DFT results

PBE against the same mixture run on tetragonal MgGa3Ge [P4/nmm, No. 129], compare: mixture finished: formation energy from competing phases (GGA-PBE) = 68 meV per atom
r2SCAN+rVV10 run on KSn2SbTe4 [C2/m] finished: calculated density = 5.55 g/cm^3, energy relative to competing phases = 6 meV per atom, E_coh = 3.03 eV atom⁻¹
DFT-r2SCAN run on rhombohedral GaAlO3 [R3c, No. 161] finished: theoretical band gap = 4.81 eV; vs lab value: GaAlO3 (alloy, R-3c): band gap 6.45 eV (film, XPS energy-loss onset)
r2SCAN+rVV10, for the best-conducting or the mean polarisation run on tetragonal BaMgSbAs [I4/mmm, No. 139] finished: lowest plasmon energy ħω_p (highest-conductivity or averaged polarization) = 1.92 eV
DFT-r2SCAN run on CaAu5 [F-43m] finished: spectral bandwidth of optical hyperbolicity = 0.00 eV, chroma C* = 6, CIE 1976 lightness (L*) = 79, redness (a*) = 5, b* component in CIE L*a*b* color space = -1, lowest plasma energy ħω_p over all polarisations = 4.53 eV
r2SCAN, from the optical spectrum run on hexagonal TiPd3 [P63/mmc, No. 194] finished: free-carrier plasma frequency ωp = 2.84 eV
r2SCAN with independent particles and HSE06's gap run on KAg2PS4 [I-42m], gap: HSE06, wavelength: 1064, thickness: 500 finished: high-frequency dielectric constant ε∞ in the independent-particle approximation = 5.28
DFT-HSE06 run on rhombohedral Ba2ZrPoO6 [R-3, No. 148] finished: theoretical smallest direct band-gap energy Eg,dir = 3.83 eV
DFT-PBEsol run on tetragonal CoPtP [P4/nmm, No. 129] finished: line resistivity at 8 nm linewidth and 300 K (square cross-section) = 54.9 micro-ohm cm
DFT-r2SCAN run on orthorhombic AgAlTe2 [Pmc21, No. 26] finished: theoretical smallest direct band-gap energy Eg,dir = 1.23 eV; vs lab value: AgAlTe2 (chalcopyrite, I-42d): band gap 2.2 eV
DFT-r2SCAN run on hexagonal Zr3Nb2Si3N [P63/mcm, No. 193] finished: volume = 15.8 Å^3/atom
DFT-r2SCAN run on Lu2MoO6 [C2/c] finished: calculated density = 8.21 g/cm^3, energy relative to competing phases = -31 meV per atom, E_coh = 6.65 eV atom⁻¹
DFT-r2SCAN run on hexagonal SrCuSi [P63/mmc, No. 194] finished: calculated density = 4.38 g/cm^3, energy relative to competing phases = 22 meV per atom, E_coh = 3.84 eV atom⁻¹, DOS at EF = 0.63 per eV per atom
DFT-r2SCAN run on trigonal Pt3CdIn5 [P3m1, No. 156] finished: spectral bandwidth of optical hyperbolicity = 0.00 eV, chroma C* = 31, CIE 1976 lightness (L*) = 87, redness (a*) = 1, b* component in CIE L*a*b* color space = 31, lowest plasma energy ħω_p over all polarisations = 6.65 eV
DD-r2SCANH with spin-orbit coupling run on hexagonal YGaO3 [P63cm, No. 185] finished: minimum direct energy gap less the fundamental gap with the dielectric-dependent hybrid DD-r²SCANH = 0.03 eV
DFT-HSE06 run on triclinic Re2Se3S [P-1, No. 2] finished: theoretical smallest direct band-gap energy Eg,dir = 1.80 eV
DFT-PBE run on Na3VPt4 [I-43m] finished: magnetic moment = 0.00 μ_B/atom
DFT-r2SCAN run on orthorhombic Rb2WMo2O10 [P212121, No. 19] finished: static k value = 16.4
DFT-r2SCAN run on CaGeS2 [P21/m] finished: magnetic moment = 0.00 μ_B/atom
DFT-r2SCAN run on Ca2GaGe [Amm2] finished: intraband plasma energy at the r2SCAN level = 2.61 eV, ρ(300 K) for 8 nm × 8 nm wire from r2SCAN = 28.8 micro-ohm cm, r2SCAN electron-phonon resistivity at 77 K in the Ziman approximation = 6.09 micro-ohm cm, r2SCAN relative temperature coefficient of the electron-phonon resistivity, d(ln ρ)/dT, at 300 K = 0.357 % per K, electron transport lifetime τtr at 300 K (Drude model, r2SCAN) = 19.6 fs, resistivity anisotropy ρ_max/ρ_min (r2SCAN) = 9.38
DFT-r2SCAN run on fct CoPt finished: theoretical band gap = 0.00 eV; vs lab value: CoPt (phase not stated): band gap 0 eV (metallic, no gap)
DFT-r2SCAN run on rhombohedral Hg9O [R-3m, No. 166] finished: E_f = -0.03 eV atom⁻¹
r2SCAN+rVV10 run on tetragonal BaAuO2 [P4/mmm, No. 123] finished: volume = 16.7 Å^3/atom
DFT (LDA) run on cubic Cs2SCl6 [Fm-3m, No. 225] finished: TDDFT absorption depth at 30.4 nm = 157.8 nm, TDDFT absorption depth at 58.4 nm = 9.5 nm, reflectivity at 30.4 nm (TDDFT) = 0.42 %, reflectivity at 58.4 nm (TDDFT) = 14.0 %, absorption length ratio L_abs(30.4 nm)/L_abs(58.4 nm) = 16.6
r2SCAN+rVV10 run on tetragonal Li2ZnCl4 [I-42m, No. 121] finished: static k value = 4.5
r2SCAN+rVV10 run on orthorhombic YAlS3 [Ama2, No. 40] finished: calculated density = 2.78 g/cm^3, energy relative to competing phases = 65 meV per atom, E_coh = 5.26 eV atom⁻¹
DFT-PBEsol run on ThNbB4 [P6/mmm] finished: calculated density = 9.38 g/cm^3, DOS at EF = 0.45 per eV per atom
DFT-r2SCAN run on orthorhombic SrZnAsP [Imm2, No. 44] finished: calculated density = 4.89 g/cm^3, energy relative to competing phases = 35 meV per atom, E_coh = 3.22 eV atom⁻¹
DFT-r2SCAN run on YNiAl2 [Cmcm] finished: theoretical band gap = 0.00 eV
DFT-r2SCAN run on tetragonal Th2Sn [I4/mcm, No. 140] finished: calculated density = 10.29 g/cm^3, E_coh = 5.56 eV atom⁻¹, DOS at EF = 0.658 per eV per atom
DFT-PBEsol run on tetragonal ScCuAs2 [P4/nmm, No. 129] finished: volume = 16.3 Å^3/atom
r2SCAN+rVV10 run on Ac2O2Te [P-3m1] finished: theoretical band gap = 1.43 eV